Calculated properties

Calculations on ordered Hf0.5Zr0.5S2 [I-4m2] with PBE0@PBE yield a calculated band gap E_g of 1.93 eV.
With HSE06@PBE, we obtain for MgNb2O6 [P-421m] a calculated band gap E_g of 4.43 eV. As measured, MgNb2O6 (Pbcn) has an optical gap of 4.2 eV (single crystal, 15 K, optical absorption edge).
Calculations on ZnSc2SiO6 [I4/m] with HSE06+D3(BJ) yield a calculated band gap E_g of 3.80 eV.
Calculations on AsSbSe3 [R3m] with r²SCAN yield a calculated band gap E_g of 0.36 eV.